DFT results

[PBE] D03 Fe3Co in Fm-3m: magnetic moment = 2.32 μB/atom [measured: Fe0.75Co0.25 (alloy, Im-3m): saturation moment per atom = 2.45 μB (magnetization)]